Simulation summary

Gd2O7Ti2 (space group #12) was studied in rigid-ion Morse (force field) (remark: without LO-TO splitting), where its top optical phonon equals 925 cm-1.
Co6GeNi (space group #187) was studied in DFT-LDA (remark: without LO-TO splitting), where its top optical phonon equals 305 cm-1.
Within PET-MAD-S 1.6 (machine-learned potential), MgP2Sn2 (space group #166) (remark: without LO-TO splitting) is found to have a top optical phonon of 288 cm-1.
Within GGA-PBEsol, O6P2PdSr (space group #146) (remark: without LO-TO splitting) is found to have a top optical phonon of 1189 cm-1.
Within CHGNet 0.3.0 (machine-learned potential), Ba2CaMnO6 (space group Fm-3m) (remark: without LO-TO splitting) is found to have a top optical phonon of 558 cm-1.
Within PET-OMat-S (machine-learned potential), V5W4 (space group #164) (remark: without LO-TO splitting) is found to have a top optical phonon of 272 cm-1.
CoPd2PtS6 (space group #148) was studied in MACE-MPA-0 (machine-learned potential) (remark: without LO-TO splitting), where its top optical phonon equals 283 cm-1.
AlCd3Pt4 (space group #139) was studied in HSE (remark: without LO-TO splitting), where its top optical phonon equals 247 cm-1.
Within PET-MAD-S 1.6 (machine-learned potential), Cd4Pb6S5Se4Te (space group #6) (remark: without LO-TO splitting) is found to have a top optical phonon of 244 cm-1.
Within GGA-PBEsol, double perovskite Ba2MgO6U ((111) plane strained biaxially by +1%) (remark: without LO-TO splitting) is found to have a top optical phonon of 738 cm-1. Experimentally, unstrained Ba2MgO6U (Fm-3m) has a highest zone-centre phonon of 753 cm⁻¹ (powder, Raman).
Within SevenNet-0 (machine-learned potential), B2Co9Ge4 (space group #121) (remark: without LO-TO splitting) is found to have a top optical phonon of 547 cm-1.
NaRuBi2O6 (space group R3) was studied in SevenNet-l3i5 (machine-learned potential) (remark: without LO-TO splitting), where its top optical phonon equals 549 cm-1.
Within rVV10, C8H10 (space group Pbca) (-4.5% biaxial strain in the (100) plane, other dimensions held) (remark: without LO-TO splitting) is found to have a top optical phonon of 3341 cm-1.
M-carbon (C) was studied in GGA-PBEsol (remark: without LO-TO splitting), where its top optical phonon equals 1391 cm-1. Experimentally, C (diamond, Fd-3m) has a highest zone-centre phonon of 1332 cm⁻¹ (single crystal, T2g, Raman).
C10H2F4O2S (space group #2) (at 4 GPa) was studied in HSE06+D3(BJ) (remark: without LO-TO splitting), where its top optical phonon equals 3354 cm-1.
Within GGA-PBEsol, AuPdTi8Zn2 (space group #139) (remark: without LO-TO splitting) is found to have a top optical phonon of 294 cm-1.
TaWN2 (space group P-6m2) (-3.6% biaxial strain in the (0001) plane) was studied in GGA-PBEsol (remark: without LO-TO splitting), where its top optical phonon equals 565 cm-1.
Within rVV10, Nb2Pt2Se5Te3 (space group P3m1) (remark: without LO-TO splitting) is found to have a top optical phonon of 251 cm-1.
Heusler Au2InMn was studied in GGA-PBEsol (remark: without LO-TO splitting), where its top optical phonon equals 145 cm-1.
Fe5Hf (space group #216) was studied in PET-OMat-S (machine-learned potential) (remark: without LO-TO splitting), where its top optical phonon equals 389 cm-1.
Ca6OTl2 (space group #225) was studied in GGA-PBEsol (remark: without LO-TO splitting), where its top optical phonon equals 293 cm-1.
AgGe2Li (space group #187) was studied in GGA-PBEsol (remark: without LO-TO splitting), where its top optical phonon equals 382 cm-1.
Within PET-MAD-S 1.6+D3(BJ) (machine-learned potential), C22H14N2 (space group #14) (at 4.5 GPa) (remark: without LO-TO splitting) is found to have a top optical phonon of 3559 cm-1.
C2H12F6N6Ti (space group #12) (at 4 GPa) was studied in rVV10 (remark: without LO-TO splitting), where its top optical phonon equals 3473 cm-1.
Within GGA-PBEsol, Mg5Sr (space group #191) (remark: without LO-TO splitting) is found to have a top optical phonon of 281 cm-1.
Within PET-OMat-S (machine-learned potential), Ga2BNAs2 (space group P3m1) (remark: without LO-TO splitting) is found to have a top optical phonon of 834 cm-1.
CoGe2Hf (space group #129) was studied in SevenNet-0 (machine-learned potential) (remark: without LO-TO splitting), where its top optical phonon equals 233 cm-1.
Within GGA-PBEsol, Hf3O8Sc5 (space group #166) (remark: without LO-TO splitting) is found to have a top optical phonon of 450 cm-1.
Within PET-OMat-S (machine-learned potential), Cu9InSn2 (space group #123) (remark: without LO-TO splitting) is found to have a top optical phonon of 194 cm-1.
CoMn2TaO6 (space group P1) was studied in GGA-PBEsol (remark: without LO-TO splitting), where its top optical phonon equals 689 cm-1.
AlBN2 (space group #156) was studied in GGA-PBEsol (remark: without LO-TO splitting), where its top optical phonon equals 1019 cm-1.
Cu9Ni3PtZn2 (space group #8) was studied in PET-OMat-S (machine-learned potential) (remark: without LO-TO splitting), where its top optical phonon equals 258 cm-1.